First-principles data

Task: estimate the r2SCAN result for CoCdH3 (Pm-3m, no. 221).
Answer: volume 7.9 Å³ per atom

Q: What does r²SCAN+rVV10 give for La2GeCl2 (R-3m, no. 166)?
A: The formation energy from the elements is -2.00 eV/atom.

Task: estimate the r²SCAN+rVV10 result for rock-salt CrS.
Answer: volume 15.9 Å³ per atom
Experiment gives CrS (P63/mmc) a volume of 14.81 Å³/atom (diffraction).

Task: estimate the r²SCAN+U, with Eu²⁺ and U = 5 eV result for Eu3(BO3)(PO4) (R3m, no. 160).
Answer: energy position of the first unoccupied 4f state from r²SCAN+U 12.1 eV and top of the occupied 4f states (r2SCAN+U) 1.9 eV